Computed values

formula	symmetry	system	method	remark	result	observed
(N2O)(SO2F2)3	P1	-	HSE06	-	computed least direct gap 7.15 eV	-
CuAu2	I4/mmm	-	r2SCAN	-	net moment 0.0 μB/atom	-
ZrFe4Si2	Pnnm	-	r2SCAN	the magnetic order is undecided	largest atomic moment 2.58 μB; magnetisation 1.15 T; size of the spin polarisation at Fermi level 3 %; lead of parallel spins over the best other order 3 meV per magnetic atom	-
LiAgBeSiS4	I-4	-	r2SCAN	-	density 3.14 g/cm³; energy above competing phases 1 meV/atom; cohesive energy 4.03 eV/atom	-
SrLa2O4	R-3m	(0001) facet	r²SCAN+rVV10	-	surface energy 0.9 J/m2	-
AgNiAlCl6	R3	-	r2SCAN	-	energy of formation -1.3 eV/atom	-
LiCo2Ge	Fm-3m	-	r2SCAN	-	energy of formation -0.1 eV/atom	-
NaHoP4O12	P21/c	(0 0 1) facet	r2SCAN	-	surface energy 0.8 J/m2	-
Hf2(CN2)N2	P-3m1	-	r2SCAN	-	bulk modulus 179 GPa	-
β-GeS2	P21/c	-	r²SCAN+rVV10	-	volume 26 Å³/atom	volume = 25.78 Å³/atom (diffraction)
Ba2CaHfH2O4	P4/mbm	-	r2SCAN	-	volume 15 Å³/atom	-
Ti3Re23Si3	Cm	element: Si	r2SCAN	-	surface energy of the lowest termination of the easiest face 2.32 J/m²; work function of the lowest termination of the easiest face 4.60 eV; share of Si in the easiest face as seen from above 67 %	-
ordered Mg0.25Hg0.75S	P-43m	-	r2SCAN	-	electronic permittivity by r2SCAN 7.18	-
Hf5Au10Zn3In2	I4/mmm	-	r2SCAN	-	net moment 0.0 μB/atom	-
rhombohedral alite (Ca3SiO5)	-	-	r2SCAN	-	net moment 0.0 μB/atom	-
CsBa11La4Au24Zn8	P6/mmm	-	r2SCAN	-	surface energy of the lowest termination of the easiest face 0.44 J/m²; work function of the lowest termination of the easiest face 1.91 eV	-
Ac2CuO4	P4/nmm	-	r2SCAN	-	volume 15 Å³/atom	-
CaCuP	P63/mmc	-	r2SCAN	-	net moment 0.0 μB/atom	-
ordered Mg0.25Zn0.75Te	I-42m	-	r²SCAN+rVV10	-	density 5.16 g/cm³; energy above competing phases 14 meV/atom; cohesive energy 2.75 eV/atom	-
Hf2S	P63/mmc	-	r2SCAN	-	net moment 0.0 μB/atom	-
ScAl3C3	P63/mmc	-	r²SCAN+rVV10	-	computed band gap 0.3 eV	-
TbAu2TlAs2	P63/mmc	-	r2SCAN	-	volume 24 Å³/atom	-
CoSn	P6/mmm	-	r2SCAN	-	bulk modulus 111 GPa	-
Y2HfN2Se2	I41/acd	-	r2SCAN	-	volume 19 Å³/atom	-